Calculated properties

Q: What does revPBE give for a neutral Se-on-S antisite (site 1 of 3) in a sheet of Sn2S3Se (36-atom cell)?
A: The theoretical width of the largest electronic gap close to EF is 1.107 eV and the theoretical occupied-unoccupied gap is 1.107 eV.

Task: estimate the PBEsol result for the Pb(Si) defect in rhombohedral ordered Sn₀.₅Si₀.₅C in R3m, no. 160 (1 out of 7).
Answer: theoretical width of the largest electronic gap close to EF 1.110 eV and theoretical occupied-unoccupied gap 1.110 eV

In the lab, InSe (P63/mmc) shows a band gap of 1.34 eV (as the energy of the lowest free exciton, at 17 K, by optical absorption, on a single crystal).
Q: What does HSE06@PBE give for the Oᵢ⁰ defect in beta-InSe in P6₃/mmc, no. 194 (32-atom simulation cell, -4.5% equibiaxial strain parallel to (0001))?
A: The theoretical width of the largest electronic gap close to EF is 1.581 eV and the theoretical occupied-unoccupied gap is 1.581 eV.

Experimentally, WSSe (P3m1) has an optical gap of 1.9 eV (film, 1 layer, 0 K, photoluminescence).
Task: estimate the r²SCAN+D3(BJ) result for the Bi(Se) defect in hexagonal WSSe in P-6m2, no. 187 (1 out of 8) (remark: doubtful: the moment doesn't fit the electron count, so bands are partly filled on this k-mesh).
Answer: theoretical width of the largest electronic gap close to EF 0.272 eV and theoretical occupied-unoccupied gap 0.000 eV